Calculated properties

scheelite CaO4W was studied in DFT-r2SCAN, where its calculated Eg equals 4.49 eV.

Ga2PtSiSr (I4mm, #107) (under an applied pressure of 7.5 GPa) was studied in DFT-PBEsol, where its calculated Eg equals 0.00 eV.

ordered Al0.5Ga0.5N (P2_1/m, #11) was studied in vdW-DF-C09, where its calculated Eg equals 0.00 eV.

uzonite (As4S5) was studied in HSE06+D3, where its calculated Eg equals 2.78 eV.

Au2GaPb2 (Cmc2_1, #36) (uniaxial [100] strain of -2.25%, laterally clamped) was studied in DFT-r2SCAN, where its calculated Eg equals 0.00 eV.

Ni4AsN7 (R3) was studied in DFT-r2SCAN, where its calculated Eg equals 0.00 eV.

ordered AlAs0.8P0.2 (I-4, #82) was studied in DFT-HSE06, where its calculated Eg equals 2.14 eV.

Ba2MgSb2 (P-3m1, #164) was studied in HSE12 (remark: doubtful: the k-points may have missed a band edge, or a crossing of bands), where its calculated Eg equals 0.15 eV.

As2GeTe4 (R-3m, #166) (uniaxial [11-20] strain of +2%) was studied in rev-vdW-DF2 (remark: doubtful: the gap is so narrow that the bands may be crossed or inverted), where its calculated Eg equals 0.04 eV.

Within DFT-PBEsol, MoPd4 (I4/mmm) is found to have a calculated Eg of 0.00 eV.

Within DFT-HSE06, Pd5Ni7 (Cmmm) (remark: doubtful: the cell isn't fully relaxed) is found to have a calculated Eg of 0.00 eV.

GeO8Si2Zr (Pm, #6) was studied in mTASK, where its calculated Eg equals 2.88 eV.

Within OFR2, Al4CoIr2Ni (P4/mmm, #123) is found to have a calculated Eg of 0.00 eV.

MnNi6Zn (P-6m2, #187) (uniaxial [1-100] strain of -3.6%, laterally clamped) was studied in OFR2, where its calculated Eg equals 0.00 eV.

Within DFT-PBEsol, ordered Sc0.4In0.2Ga0.4N (R3m, #160) is found to have a calculated Eg of 0.77 eV.

Within DFT (LDA), LiRbTe2Zn (I-4m2, #119) (constrained to the KLiZnTe2 lattice) is found to have a calculated Eg of 1.82 eV.

S2Zr (P2_1/m, #11) (parent lattice: CmS2) was studied in DFT-HSE06, where its calculated Eg equals 0.00 eV. As measured, unstrained S2Zr (1T octahedral layered, P-3m1) has a band gap of 1.68 eV.

Within DFT-HSE06, HgO6Ta2 (P4_2/mnm, #136) (ε_biax = +3% in the (001) plane) is found to have a calculated Eg of 3.74 eV.

BiSc4Se3 (I4/mmm, #139) was studied in HSE12s+SOC, where its calculated Eg equals 0.00 eV.

HgNa (Pmma, #51) (p = 4 GPa, initial space group Pmma) was studied in DFT-PBEsol, where its calculated Eg equals 0.00 eV.

Within r2SCAN+D3(BJ), HfSe3 (Cmcm, #63) (ε_biax = -1% in the (010) plane) is found to have a calculated Eg of 0.27 eV. In the lab, unstrained HfSe3 (P21/m) shows a band gap of 1.02 eV.

Within DFT-HSE06, InO4V (I4_1/a, #88) is found to have a calculated Eg of 3.20 eV.

CuRuTi6 (I4/mmm, #139) was studied in WC, where its calculated Eg equals 0.00 eV.

CaLa3Pt2Si2 (P1) was studied in DFT-PBEsol, where its calculated Eg equals 0.00 eV.